Formula & Symmetry & System & Method & Remark & Result & experimental value \\
\hline
Y₄Bi₂NbSbO₁₄ & C2/m, no. 12 & - & SevenNet-l3i5+D3(BJ) (machine-learned potential) & - & incompressibility 151 GPa & - \\
InGaS2 & R3m & - & PBE+D3(BJ) & - & direction-averaged hole mass m_h (harmonic mean) 0.306 m_0; shear modulus (VRH average) 19.49 GPa; Hill Young's modulus E_H 48.41 GPa; elastic stiffness c11 89.32 GPa; elastic stiffness c12 25.85 GPa & - \\
bcc In & - & (111) facet, t_film = 5.5 Å & PBE & - & mean NN distance 3.192 angstrom; vertical distance between the film's topmost and bottommost nuclei 3.206 angstrom; closest atom–atom distance 3.114 angstrom & - \\
MnBi2Te4 & - & neutral Te vacancy (next to 3 Mn) in a sheet, under +0.8% of biaxial strain in its plane, 28-atom cell, from the pure elements & PBEsol & - & formation enthalpy 2.24 eV & - \\
In3PAsSb & P3m1 & (11-20) surface, 4.4 Å film & PBE & - & ionization potential (IP) 5.13 eV & - \\
HfZrCSi & Pmc2₁, no. 26 & - & r2SCAN+D3(BJ) & doubtful: it includes the strain energy of another functional's geometry & enthalpy of formation -0.51 eV/atom & - \\
paraelectric SbSI & Pnma & Ge substituting for Sb, 1 in 8 & rev-vdW-DF2 & - & substitution energy 0.83 eV & - \\
ordered Ge₀.₇₅Si₀.₂₅ & R3̄m, no. 166 & neutral Ge-on-Si antisite, 32-atom supercell, Si-rich conditions & r2SCAN & doubtful: it includes the strain energy of another functional's geometry & formation enthalpy -0.11 eV & - \\
CdCl2 & R-3m & - & HSE06@PBE & - & theoretical electronic band gap 4.71 eV & band gap 6.4 eV (single crystal, near-normal-incidence reflectance) \\
Au4N3Br2Cl & C2 & - & PBE & doubtful: the cell and its end members may not have kept one structure & excess enthalpy over a mechanical mixture of C2 Au₄N₃Cl₃ and C2 Au₄N₃Br₃ 5.914 meV per atom & - \\
ordered In₀.₅Ga₀.₅N & Cm, no. 8 & - & PBE0@PBE & - & theoretical electronic band gap 2.12 eV & In0.5Ga0.5N (alloy, wurtzite, P63mc): band gap 1.75 eV (film, 295 K, optical absorption) \\
wurtzite CuI & P63mc & Zn substituting for Cu, 1 in 18 & LAK & - & largest local magnetic moment (spin contribution) 0.316 Bohr magnetons & - \\
LaRhGe₃ & Fmm2, no. 42 & neutral Ge monovacancy (4-fold site), +1.2% biaxial strain in the (110) plane of the ordered structure, 25-atom supercell & PBEsol & - & average outward relaxation of the first-neighbor shell around the defect 0.005 angstrom; greatest distance moved by any host atom 0.089 angstrom & - \\
Co₂Al & P3̄m1, no. 164 & (112̄0) facet, t_film = 4.0 Å & PBEsol & - & vacuum work function 4.63 eV & - \\
HCdOCl & P6₃mc, no. 186 & - & PBEsol & - & volume 14.8 Å³/atom & volume 14.87 Å³/atom (diffraction) \\
1T-TiSe₂ & - & neutral Ti monovacancy, periodic cell with 27 atoms & PBE+D3(BJ) & - & average outward relaxation of the first-neighbor shell around the defect 0.002 angstrom; greatest distance moved by any host atom 0.042 angstrom & - \\